SnCl4·5H2O (C2/c): calculated and measured properties

Volume: experiment: 12.80 Å³/atom (diffraction) | calculated: r2SCAN+rVV10 12.22 Å³/atom
Density: experiment: 2.2 g/cm³ (monoclinic) | calculated: r2SCAN+rVV10 2.38 g/cm³